DFT results

| Compound | Space group | System | Functional | Remark | Result | experiment |
|---|---|---|---|---|---|---|
| NiSe2 | C2/m, No. 12 | - | HSE12 | - | density of states within about 0.2 eV of the Fermi level 0.365 states/eV per atom | - |
| HfZrSiP | P-6m2 | - | TM | - | density of states within about 0.2 eV of the Fermi level 0.676 states/eV per atom | - |
| ScTa3 | Fm-3m, No. 225 | - | r²SCAN | - | density of states within about 0.2 eV of the Fermi level 1.474 states/eV per atom; mean Fermi velocity 3.747 10⁵ m/s | - |
| WNb2S4Se2 | P-6m2, No. 187 | - | HSE06+D3(BJ) | - | density of states within about 0.2 eV of the Fermi level 0.457 states/eV per atom | - |
| MnRu2In3 | P4/mmm, No. 123 | cell parameters taken from MnCo2In3 | HSE | - | density of states within about 0.2 eV of the Fermi level 0.430 states/eV per atom; spin polarisation near the Fermi level -36.29 %; largest spin moment on one atom 3.771 μB | - |
| TiNiCo2 | P4/mmm, No. 123 | - | WC | - | density of states within about 0.2 eV of the Fermi level 1.009 states/eV per atom; mean Fermi velocity 2.330 10⁵ m/s; spin polarisation near the Fermi level -38.87 %; largest spin moment on one atom 0.818 μB | - |
| ScPd6Pb2 | P-62m, No. 189 | - | LDA | - | density of states within about 0.2 eV of the Fermi level 0.302 states/eV per atom | - |
| MoSn2Se3Te3 | P3m1 | - | LDA+SOC | - | density of states within about 0.2 eV of the Fermi level 0.347 states/eV per atom | - |
| HgAt | Fm-3m | - | HSE | - | density of states within about 0.2 eV of the Fermi level 0.562 states/eV per atom; mean Fermi velocity 7.532 10⁵ m/s | - |
| Cu2Pb2PBi3 | C2, No. 5 | - | GGA-PBEsol | - | density of states within about 0.2 eV of the Fermi level 0.297 states/eV per atom | - |
| CaAuSb | P63mc, No. 186 | biaxially strained by +2.4% in the (10-10) plane | GGA-PBEsol | doubtful: the average over energy may be far from the value at the Fermi level itself, and can even change the other way | density of states within about 0.2 eV of the Fermi level 0.057 states/eV per atom | - |
| fluorite-type AuIn2 | - | (110) biaxial strain, ε∥ = +3%, ε⊥ = 0 | TM | - | density of states within about 0.2 eV of the Fermi level 0.361 states/eV per atom; mean Fermi velocity 11.39 10⁵ m/s; mean in-plane stress, positive in tension 4.117 GPa | - |
| Fe2B | I4/mcm, No. 140 | (001) biaxial strain, ε∥ = +2.4%, ε⊥ = 0 | TM | - | density of states within about 0.2 eV of the Fermi level 0.626 states/eV per atom; spin polarisation near the Fermi level -13.99 %; largest spin moment on one atom 2.084 μB | unstrained Fe2B (tetragonal CuAl2-type, I4/mcm): ordered moment = 1.9 μB (for Fe) |
| Hf4GaGeC2 | P-6m2, No. 187 | - | GGA-PBEsol | - | density of states within about 0.2 eV of the Fermi level 0.326 states/eV per atom; shear modulus (Hill average) 108.7 GPa; Young's modulus (Hill average) 265.3 GPa; elastic constant C11 302.2 GPa; elastic constant C12 80.44 GPa; elastic constant C13 94.25 GPa | - |
| Sc3Mn2IrSnGe2 | Amm2 | +4.5% uniaxial strain along [010] | rMS-RPBEl | - | density of states within about 0.2 eV of the Fermi level 0.502 states/eV per atom; spin polarisation near the Fermi level -13.02 %; largest spin moment on one atom 3.425 μB | - |
| VReSe2Te2 | P-6m2, No. 187 | - | rev-vdW-DF2 | - | density of states within about 0.2 eV of the Fermi level 0.610 states/eV per atom; spin polarisation near the Fermi level -24.00 %; largest spin moment on one atom 0.773 μB | - |